{"formula": "electron-induced loss of a singly charged hydrogen cation from gas-phase SnHI₂ leaving neutral SnI₂ and 2 free electrons", "xc": "PBE0-D3(BJ)//ωB97X-D3(BJ)", "remark": "not checked against measurements", "thermochemical threshold at 0 K [eV]": 14.83}
{"formula": "V_O near the a-HfO₂/a-Al₂O₃ interface", "case": "layer: amorphous HfO₂, distance from interface 2: 3.0 Å, bonded atoms: 2 Hf", "xc": "r²SCAN", "remark": "one site in one model; shallow levels aren't counted; a lower structure may be missing", "stable charge state at the VBM of amorphous HfO₂ [e]": 2, "charge state of lowest formation energy at the conduction band minimum of amorphous HfO₂ [e]": 0.00}
{"formula": "splitting of the silicon–chlorine bond of Si(SiH₃)₃–Cl (a cluster mimicking silicon etched with a halogen) by OH⁻ in water", "case": "3 more waters included explicitly, 1 mol dm⁻³ etchant, proceeds directly with no adduct", "xc": "LC-ωPBE-D3(BJ)/SMD//B3LYP-D4", "remark": "this method missed its lab check", "reactant-complex free energy at 25 °C, referenced to the free reactants [kJ mol⁻¹]": 45.9, "Gibbs free energy of the product complex relative to the separated reactants at 25 °C [kJ mol⁻¹]": -62.7}
{"formula": "gaseous IF6⁻", "case": "singlet, anion of: iodine hexafluoride", "xc": "ωB97X-D3(BJ)", "Hirshfeld charge q(I) [e]": 0.89, "lowest net atomic charge on F from Hirshfeld population analysis [e]": -0.39, "most positive stockholder (Hirshfeld) charge of any F atom [e]": -0.24}
{"formula": "LaB2C2", "sg": "P4/mbm", "measured": "a = 5.402, c = 3.959 Å (diffraction)", "xc": "r²SCAN", "lattice constant a [Å]": 5.390, "lattice parameter c [Å]": 4.000}
{"formula": "surface reaction CH₃CCHC(CH)O* + O* ⟶ CH₃CCHC(C)O* + OH* on the Mo(321) slab", "xc": "optB88-vdW//rev-vdW-DF2", "remark": "the same calculation in rev-vdW-DF2 missed its lab check", "transition-state energy relative to the separately adsorbed reactants [eV]": 1.19}
{"formula": "AlN", "case": "interstitial H, total magnetic moment 0 μB for q = +1 and 1 μB for q = 0, metastable configuration at q = 0", "xc": "DD-r2SCAN", "remark": "one charge is never the lowest (negative U); from an extrapolated curve; such barriers missed their lab check, and real ones can be far lower", "classical thermal barrier for electron capture from the 1D configuration-coordinate model, starting charge state +1 [eV]": 0.02, "E_b (Marcus), electron capture, q = +1 [eV]": 0.05, "Marcus barrier for hole capture in charge state 0 [eV]": 2.19}
{"formula": "vacuum-separated ZrO₂ (111) slab containing 2 cation planes and constructed from the non-centrosymmetric orthorhombic structure (space group Pca2_1)", "case": "P ∥ c, 4 H₂O(ads) per face and 1 H⁺ transferred (+ face → − face) per 46 Å² cell", "xc": "r2SCAN on r2SCAN+rVV10 geometries", "remark": "not checked against measurements", "surface energy σ (mean of both faces, relative to the crystal and free H2O at 0 K) [J m-2]": -0.33, "E_rel w.r.t. monoclinic P21/c bulk and H₂O(g) at 0 K [meV per cation]": -182.3, "energy of the parent bulk crystal relative to the bulk monoclinic (P21/c) phase [meV per cation]": 50.0, "cumulative H₂O adsorption energy per cell on the initially bare film (negative if energetically favoured) [eV]": -8.885}
{"formula": "a free-standing (10-10) film of 8 cation layers cut from wurtzite (P63mc) GaN", "case": "bare", "xc": "r2SCAN+rVV10", "remark": "not checked against measurements", "vertical distance from cation layer 1 to cation layer 2, counted from the surface and averaged over the upper and lower faces [Å]": 2.683, "vertical distance from cation layer 2 to cation layer 3, counted from the surface and averaged over the upper and lower faces [Å]": 2.744, "vertical distance from cation layer 3 to cation layer 4, counted from the surface and averaged over the upper and lower faces [Å]": 2.752, "vertical distance from cation layer 4 to cation layer 5, counted from the surface and averaged over the upper and lower faces [Å]": 2.753}
{"formula": "the gas-phase dissociative electron attachment e⁻ + H3PO4 → HOPO2OH⁻ + H", "case": "parent molecule: phosphoric acid", "xc": "CCSD(T)//ωB97X-D3(BJ)", "remark": "not checked against measurements", "thermochemical threshold at 0 K [eV]": 0.59}
{"formula": "Si", "case": "interstitial Mn, total spin moment of 4 μB in the +1 charge state and 3 μB in the 0 charge state", "xc": "HISS", "generalised configuration coordinate offset ΔQ between the +1 and 0 charge states [amu^½ Å]": 0.99, "max. atomic displacement, +1/0 [Å]": 0.07}
{"formula": "amorphous In-Ga-Zn oxide (In:Ga:Zn = 2:3:1)", "case": "O atom (bonded to 3 Ga; 2.50 Å from the defect) at an O vacancy (charge +2; the missing O was bonded to 1 In and 2 Ga; nearest metals Ga at 2.2 Å, In at 2.3 Å, Ga at 2.4 Å, Ga at 3.4 Å and Zn at 3.5 Å)", "xc": "HSE06 on r2SCAN geometries", "remark": "such values missed their lab check; a learned potential made the glass", "C_Q (e²qQ/h) of ¹⁷O [MHz]": 6.24}
{"formula": "O in place of one Sc atom 4.8 Å below the Sc-terminated ScSi(010) surface", "case": "axes c < a < b, O relaxes off the site", "xc": "rev-vdW-DF2", "remark": "this method missed its lab check on pure metals", "incorporation energy of O in place of Sc (vs. gaseous H₂O less H₂ for O, crystalline Sc for the removed atom) [eV]": 2.20}
{"formula": "CH₃NHCH* dissociation to CH₃NHC* + H* at the (111) surface of rhodium", "xc": "rev-vdW-DF2", "length of the breaking C-H bond in the transition state [Å]": 1.39, "imaginary frequency of the transition state (magnitude, rigid slab) [cm^-1]": 485, "net Bader charge on the adsorbate in the activated complex [e]": -0.06, "ZPE(TS) − ZPE(reactant state) [eV]": -0.14}
{"formula": "reaction Ru(tmm)(CO)3* + O* → Ru(CH2C(CH)CH2)(CO)3* + OH* on Ru(0001)", "case": "tmm: trimethylenemethane", "xc": "r2SCAN+rVV10//rev-vdW-DF2", "remark": "the same calculation in rev-vdW-DF2 missed its lab check", "transition-state energy relative to the separately adsorbed reactants [eV]": 1.60}
{"formula": "θ-Al2O3", "sg": "C2/m", "case": "vacancy of Al, charge -2, spin 1/2, on the Al site with 4 O at a mean 1.77 Å, about Cs symmetry, nucleus: Al with 4 O at 1.73 to 1.77 Å, 3.18 Å from the atom with the most spin", "xc": "PBEsol on HSE06 geometries", "remark": "the isotropic part lacks core polarization", "isotropic hyperfine parameter a for ²⁷Al [MHz]": -1.09, "²⁷Al dipolar hyperfine coupling b (A_∥ = a_iso + 2b) [MHz]": 0.49}
{"formula": "an O vacancy near the interface of amorphous HfO2 on amorphous In3GaZn2O8", "case": "0.7 Å into the amorphous In3GaZn2O8 from interface 2, at a site bonded to 1 Hf + 3 In", "xc": "r²SCAN", "remark": "one site in one model; one charge is only metastable; the glass itself may hold the carrier; not converged with the cell's size; a lower structure may be missing; the same calculation in HSE06 missed its lab check", "trap energy E_T − E_V for the +2/+1 transition, with respect to the a-In₃GaZn₂O₈ valence band [eV]": 2.05, "trap energy E_T − E_V for the +2/0 transition, with respect to the a-In₃GaZn₂O₈ valence band [eV]": 1.67}
{"formula": "8-formula-unit anatase TiO₂ supercell with 1 Zr substituted for Ti", "case": "biaxially strained (101) film, ε = 0%, space group P-42m", "xc": "r2SCAN+rVV10", "remark": "not checked against measurements", "energy of the strained cell relative to the stress-free cell [meV per formula unit]": 0.0, "average in-plane stress (tensile positive) [GPa]": 0.0}
{"formula": "InGaZnO₄ in a low-density amorphous state at 5.53 g/cm³", "case": "Zn atom (bonded to 4 O; 3.35 Å from the defect) at an O vacancy holding two H (charge +2; as one H on metal and a hydroxyl; the missing O was bonded to 1 In and 2 Ga; nearest metals Ga at 1.7 Å, In at 2.2 Å, Ga at 2.5 Å, Zn at 3.0 Å and Ga at 3.5 Å)", "xc": "r²SCAN", "remark": "not checked against measurements; a learned potential made the glass; without the cell's charged background, about 0.2 eV higher per unit of positive charge; with the core hole its sign may differ", "initial-state Zn 1s core-level binding energy shift relative to the Zn average in the defect-free film [eV]": -0.05, "Zn 1s BE shift (initial state only, same atom, defective minus pristine) [eV]": -0.05}
{"formula": "Pca2₁ ZrO₂ with 9.38% Ce on the cation sites", "case": "stress-free, one SQS (Zr₂₉Ce₃O₆₄), homogeneous switching, polar layers become spacers and spacers become polar", "xc": "r2SCAN+rVV10", "remark": "this method missed its lab check; real films switch at far lower fields", "intrinsic coercive field for forward switching, from the steepest slope of the energy path [MV/cm]": 7.7, "ideal coercive field from the steepest point of the switching energy profile, backward [MV/cm]": 7.2}
{"formula": "CH₃C(CH₃)N adsorbed on the Si-terminated TaSi₂(10-12) surface", "xc": "rev-vdW-DF2", "remark": "this method missed its lab check", "E_form (ref. CH₄(g), NH₃(g), H₂(g)) [eV]": 1.42}
{"formula": "pristine Cu₂O (111) facet", "case": "Cl atom (in Cl3Hf; bonded to Hf, and to Cu of the surface; one of 2 alike) of the adsorbed product of the step HfCl4 → HfCl3* + Cl*, surface concentration Γ = 0.81 nm⁻²", "xc": "HSE06 ΔSCF on r2SCAN+rVV10 geometries", "remark": "its lab check passed, but had no case like this; another termination may be more stable; the surface is metastable, as it has a lower form; the product may have lower forms; less sure, as electrons probably drifted into a level that the hole pulls down", "Cl 2p3/2 core-level binding energy (CLBE, from the surface's pre-adsorption vacuum level, aligned to one measured peak) [eV]": 204.19}
{"formula": "dipolar dissociation (DD) channel e⁻ + SnF₄(PH₃) → F⁻ + [SnF₃(PH₃)]⁺ + e⁻ (gas phase)", "xc": "PBE0-D3(BJ)//ωB97X-D3(BJ)", "remark": "not checked against measurements", "thermochemical threshold at 0 K [eV]": 8.98}
{"formula": "organosilicate glass (SiCOH) with one methyl group to each Si (modelled as Si22C22O33H66)", "case": "reaction Si-CH3 + HCl → Si-Cl + CH4 of one molecule with one Si-CH3 bond, at one 1.85 Å bond picked for a low transition state, with the attacked Si bonded to 2 O and 2 C, and the leaving C to 3 H and 1 Si at angles of 111°, 111° and 113° to the bond", "xc": "r2SCAN on r2SCAN+rVV10 geometries", "remark": "the same calculation in r2SCAN+rVV10 missed its lab check on reaction energies; the glass is a bond-switching model", "energy change on reaction (starting from the free gas and the empty glass, by-product lost to the gas phase, negative if energetically favoured) [eV]": -1.17}